CdZn4S5 [R3m] | Stillinger-Weber (force field) | G<sub>VRH</sub>: 29.30 GPa | E<sub>Hill</sub>: 78.27 GPa | single-crystal elastic constant C11: 121.8 GPa | single-crystal elastic constant C12: 56.12 GPa | single-crystal elastic constant C13: 58.27 GPa | single-crystal elastic constant C33: 126.6 GPa
GeSi3O8 [P3] | GGA-PBEsol | average electron effective mass: 0.63 m0
cubic Ba<sub>2</sub>RhVO<sub>6</sub> [Fm-3m] | PBE+U | largest local spin magnetic moment μ<sub>spin</sub>: 0.000 μB
La3AlO6 [Cm] | GGA-PBEsol | average electron effective mass: 0.66 m0
orthorhombic perovskite BTO, ε_[010] = -1.5%, uniaxial | GGA-PBEsol | mean atomic volume: 12.7 Å³ per atom [experimental value: unstrained BaTiO3 (Amm2): volume = 12.85 Å³/atom (diffraction)]
rhombohedral GaAlPAs [R3m] | r²SCAN | E<sub>f</sub>: -0.57 eV per atom
monoclinic Na<sub>4</sub>AgAlSn<sub>2</sub> [C2/m] | PET-OMAD-S (machine-learned potential) | bulk modulus: 22 GPa
monoclinic HfNbV<sub>2</sub>O<sub>8</sub> [P2], (001)-layered antiferromagnetic order | GGA-PBE | mean atomic volume: 12.5 Å³ per atom
trigonal NbRuMo [P3m1] | revPBE | mean atomic volume: 16.1 Å³ per atom
Cr2F3Cl3, sheet | GGA-PBE | magnetic moment: 0.75 μB per atom
double perovskite LiSr<sub>2</sub>ReO<sub>6</sub> [Fm-3m], ε_[111] = +3%, uniaxial | r²SCAN+SOC | mean atomic volume: 12.3 Å³ per atom
orthorhombic PdCuSn<sub>8</sub> [C222] | GGA-PBE | lattice parameter a: 6.497 angstrom | lattice parameter b: 11.83 angstrom | lattice parameter c: 6.453 angstrom | density: 7.496 g/cc | mean nearest-neighbour distance: 2.811 angstrom | smallest first-neighbour distance of copper: 2.797 angstrom